Computed values

* titanium oxybromide in Pmmn, orthorhombic: LDA ΔHf -2.5 eV atom⁻¹
* AlIn4GaTe3Se3, sheet: PET-OMat-S (machine-learned potential) ΔHf -0.5 eV atom⁻¹
* LaYTa2O8 in C2, monoclinic: PBE (remark: doubtful: it includes the strain energy of another functional's geometry) ΔHf -3.3 eV atom⁻¹
* cubic cesium lead chloride: r2SCAN ΔHf -1.8 eV atom⁻¹
* titanium disulfide in P-3m1, trigonal, sheet, thickness 1 layer: LDA (remark: doubtful: it includes the strain energy of another functional's geometry) ΔHf -1.4 eV atom⁻¹
* delta-GaSe in P63mc, sheet, 1 layer: PET-OMat-S (machine-learned potential) (remark: doubtful: it includes the strain energy of another functional's geometry) ΔHf -0.6 eV atom⁻¹
* Zn3Al2S6 in R3, rhombohedral: PET-OMat-S (machine-learned potential) ΔHf -0.9 eV atom⁻¹
* FeCo3PtNi3 in Pmm2, orthorhombic: LDA (remark: doubtful: it includes the strain energy of another functional's geometry) ΔHf 0.0 eV atom⁻¹
* Sn3SSe5 in Cm, monoclinic, sheet, thickness 1 layer: LDA (remark: doubtful: it includes the strain energy of another functional's geometry) ΔHf -0.3 eV atom⁻¹
* Sc3Pb in I4/mmm: BLYP ΔHf -0.2 eV atom⁻¹
* WSiC2 in R3m, rhombohedral: PBE ΔHf 0.3 eV atom⁻¹
* WMoSi4 in Cmmm, orthorhombic: BLYP (remark: doubtful: it includes the strain energy of another functional's geometry) ΔHf 0.0 eV atom⁻¹
* Fe3Co2Ni in Cmmm, orthorhombic: PBE ΔHf 0.0 eV atom⁻¹
* orthorhombic dimolybdenum carbide: optB88-vdW (remark: doubtful: it includes the strain energy of another functional's geometry) ΔHf -0.2 eV atom⁻¹ [experiment: formation enthalpy = -52.3 kJ/mol (orthorhombic, 298 K)]
* VO2(B) in C2/m: PBE ΔHf -2.4 eV atom⁻¹ [experiment: VO2 (II): formation enthalpy = -721 kJ/mol, or -2.49 eV/atom (298 K)]
* CdZn2In2O6 in R3m: PBE+D3(BJ) ΔHf -1.4 eV atom⁻¹
* TiNbGe2Si2 in C2, monoclinic: revPBE (remark: doubtful: it includes the strain energy of another functional's geometry) ΔHf -0.4 eV atom⁻¹
* MgZn3Si4N8 in P1: PBE+D3(BJ) (remark: doubtful: it includes the strain energy of another functional's geometry) ΔHf -0.9 eV atom⁻¹
* spinel MgSc2Se4 in Fd-3m: PBE (remark: doubtful: it includes the strain energy of another functional's geometry) ΔHf -1.6 eV atom⁻¹
* ScCu3 in I4/mmm, tetragonal: PET-OMat-S (machine-learned potential) ΔHf -0.2 eV atom⁻¹
* Sr5Si2Se in P4/mmm, tetragonal: PBEsol ΔHf -0.6 eV atom⁻¹
* MgZnGe2O6 in R3: MACE-MPA-0 (machine-learned potential) ΔHf -2.0 eV atom⁻¹
* beta-iron tetraphosphide: LDA (remark: doubtful: it includes the strain energy of another functional's geometry) ΔHf -0.5 eV atom⁻¹
* 4H-cadmium iodide in P63mc, hexagonal: PBE+D3(BJ) ΔHf -0.9 eV atom⁻¹ [experiment: CdI2 (hexagonal): formation enthalpy = -203.3 kJ/mol (298 K)]
* Hf2Ta2VC5 in R3m, rhombohedral: PBE (remark: doubtful: it includes the strain energy of another functional's geometry) ΔHf -0.8 eV atom⁻¹
* MgZnGe2Te6 in Pm, monoclinic: PBE (remark: doubtful: it includes the strain energy of another functional's geometry) ΔHf -0.2 eV atom⁻¹
* theta-alumina: PBE+D3(BJ) (remark: doubtful: it includes the strain energy of another functional's geometry) ΔHf -3.1 eV atom⁻¹ [experiment: Al2O3 (α, R-3c): formation enthalpy = -1675 kJ/mol (298 K)]
* 2H-TaS2 in P63/mmc, sheet, 1 layer: optB88-vdW (remark: doubtful: it includes the strain energy of another functional's geometry) ΔHf -1.2 eV atom⁻¹
* Sr2SnZrO6 in I4/m, tetragonal: r2SCAN ΔHf -3.1 eV atom⁻¹
* cadmium orthosilicate in Imma, orthorhombic: SevenNet-0 (machine-learned potential) ΔHf -1.6 eV atom⁻¹
* silver arsenide in P63/mmc, hexagonal: PET-OMat-S (machine-learned potential) ΔHf 0.1 eV atom⁻¹
* SiSe2 in Ibam: PBE+D3(BJ) ΔHf -0.4 eV atom⁻¹ [experiment: formation enthalpy = -180 kJ/mol (298 K, thermochemical tables)]